Calculated properties

Compound, Space group, System, measured, Method, Calculated smallest direct gap [eV]
ordered Ga0.75Al0.25As, "Pmm2, #25", -, "Ga0.75Al0.25As (alloy, F-43m): band gap 1.81 eV (film, 300 K, direct, reflectivity)", HSE06@PBE, 1.559
Ti2PbSrO6, "Pmm2, #25", ε_biax = +1.6% in the (100) plane, -, PBE, 2.119
ordered Ga0.5Al0.5As0.5Sb0.5, "Pmm2, #25", "-3% biaxial strain in (001), no Poisson relaxation", -, HSE06@PBE, 0.999
MgGeO3, Cm, +4.5% shear strain between [010] and [100], "unstrained MgGeO3 (Pbca): optical gap 5.68 eV (polycrystal, 295 K, diffuse reflectance)", HSE06, 1.696